* SnGe4Si in Imm2, orthorhombic: GW (G₀W₀@r2SCAN) calculated smallest valence-to-conduction band gap at the same k-point 0.676 eV
* Au2CdSiSe4 in I-42m: r2SCAN (remark: without LO-TO splitting) maximum zone-center phonon frequency (no LO-TO splitting) 384 cm^-1
* Hf2Pt2TlSb in I-42d, tetragonal: r2SCAN E_form -0.89 eV atom⁻¹
* InGaBP3 in P3m1, -1% uniaxial strain along [0001]: PBEsol energy relative to the unstrained structure 1.170 meV/atom, longitudinal stress in uniaxial tension (+) or compression (−) -1.953 GPa
* MgGeN2 in R3m, rhombohedral: PET-OMat-S (machine-learned potential) C44 54.18 GPa, Poisson's ratio (Voigt–Reuss–Hill average) 0.268, polycrystalline P-wave velocity 7.184 km s⁻¹, transverse elastic wave velocity in the polycrystal 4.046 km s⁻¹, Debye temperature from elastic constants 580.1 K
* AlAsO4 in Cmcm, orthorhombic: LAK (remark: doubtful: it includes the strain energy of another functional's geometry) E_form -2.21 eV atom⁻¹ [lab value: AlAsO4 (P3121): formation enthalpy -2.4721 eV/atom (298.15 K)]
* Ga2AlBN4 in P-42m, tetragonal: PBEsol minimum optical phonon frequency ω_min at the Γ point (imaginary modes negative) 198.9 cm^-1, mean electronic dielectric constant ε_∞ 5.517, orientationally averaged refractive index in the long-wavelength limit 2.349, birefringence (n_e − n_o) 0.033
* Ba2SeH2 in P-3m1, trigonal, at 8 GPa: BLYP total (electronic + ionic) dielectric constant 9.2
* LuAl in Pm-3m, cubic: LDA calculated bandgap 0.00 eV
* BaAgSn in Imm2, orthorhombic: PBEsol N(E) within ~0.2 eV of E_F 0.394 states/eV per atom, Voigt–Reuss–Hill shear modulus 23.95 GPa, E_VRH 60.79 GPa, orientationally averaged unscreened plasma frequency 2.092 eV, directionally averaged resistivity–mean free path product 50.43 10⁻¹⁶ Ω m², Poisson's ratio (Voigt–Reuss–Hill average) 0.269
* Al4NP2As in Cm, monoclinic: evGW0@r2SCAN calculated bandgap 1.41 eV
* ordered Hf0.5Zr0.5SiO4 in I-4, tetragonal, (001) biaxial strain, ε_∥ = +2.4%, ε_⊥ = 0: HSE06 calculated bandgap 5.82 eV
* Sc2VZn in P4/mmm, tetragonal: PBEsol (remark: not the ground state; doubtful; without LO-TO splitting) maximum zone-center phonon frequency (no LO-TO splitting) 253 cm^-1
* CoPS in Pmn21, orthorhombic, [100] axis strained uniaxially by -1%: HSE06 calculated smallest valence-to-conduction band gap at the same k-point 1.788 eV, energy relative to the unstrained structure 1.063 meV/atom, longitudinal stress in uniaxial tension (+) or compression (−) -2.545 GPa
* Cs2TiBr5I in I4mm, +1% biaxial strain in the (110) plane, other dimensions held: r2SCAN+rVV10 calculated smallest valence-to-conduction band gap at the same k-point 1.388 eV
* Ba2LaTaO6 in C2/m: r2SCAN+D3(BJ) mean electronic dielectric constant ε_∞ 4.319, orientationally averaged refractive index in the long-wavelength limit 2.078
* In5PAs4 in R3m: HSE06 E_form -0.35 eV atom⁻¹
* WRu2Zn in Fm-3m, cubic: r2SCAN λ 0.117, 300 K electron mean free path 21.46 nm
* ordered MgSn0.5Ge0.5N2 in Pmn21, orthorhombic, [100] axis strained uniaxially by -1.5%: r2SCAN minimum optical phonon frequency ω_min at the Γ point (imaginary modes negative) 104.9 cm^-1, mean electronic dielectric constant ε_∞ 5.078, orientationally averaged refractive index in the long-wavelength limit 2.253
* Zn4STe3 in P3m1: PBEsol (remark: without LO-TO splitting) maximum zone-center phonon frequency (no LO-TO splitting) 304 cm^-1
* HfPtCuSi2 in I-4m2, tetragonal: PBEsol cell volume per atom 14.8 Å³/atom
* GeSn4C in Cm, monoclinic, at 1.5 GPa: LAK N(E) within ~0.2 eV of E_F 0.110 states/eV per atom
* ordered Sc0.75In0.25N in I4/mmm, tetragonal: HSE06 calculated smallest valence-to-conduction band gap at the same k-point 1.793 eV
* γ-LiBO2: r2SCAN density ρ 2.897 g cm⁻³, average nearest-neighbor distance ⟨d_NN⟩ 1.599 Å, lattice parameter a 4.177 Å, length of lattice vector c 6.536 Å, average distance from Li to its 26 nearest neighbors 2.714 Å [lab value: a = 4.196, c = 6.511 Å (X-ray diffraction); LiBO2 (P21/c): density 2.18 g/cm³]
* AuZnIn2 in P63/mmc: OFR2 N(E) within ~0.2 eV of E_F 0.349 states/eV per atom
* ordered Si0.25Ge0.75 in R3m, rhombohedral, -1.5% (0001) biaxial strain: r2SCAN cell volume per atom 21.5 Å³/atom
* GaP in I4mm: PBEsol Debye temperature from elastic constants 366.6 K [lab value: GaP (zincblende, F-43m): Debye temperature 456 K]
* ordered Ga0.6Al0.4P0.4Sb0.6 in R3m, rhombohedral: PBEsol C44 31.15 GPa, Poisson's ratio (Voigt–Reuss–Hill average) 0.260, empirical Vickers hardness estimate 5.460 GPa, polycrystalline P-wave velocity 4.938 km s⁻¹, transverse elastic wave velocity in the polycrystal 2.813 km s⁻¹, Debye temperature from elastic constants 318.0 K
* CuAl2AsS2 in I-4m2, tetragonal: HSE06 calculated smallest valence-to-conduction band gap at the same k-point 2.025 eV
* PbZn3TeSeS2 in Pm, monoclinic: MACE-MPA-0 (machine-learned potential) transverse elastic wave velocity in the polycrystal 1.517 km s⁻¹, Debye temperature from elastic constants 170.9 K
* Sr2IrPtGe6 in Amm2: optB88-vdW cell volume per atom 21.6 Å³/atom
* RhNiSb in P4/nmm, tetragonal: HSEsol N(E) within ~0.2 eV of E_F 0.112 states/eV per atom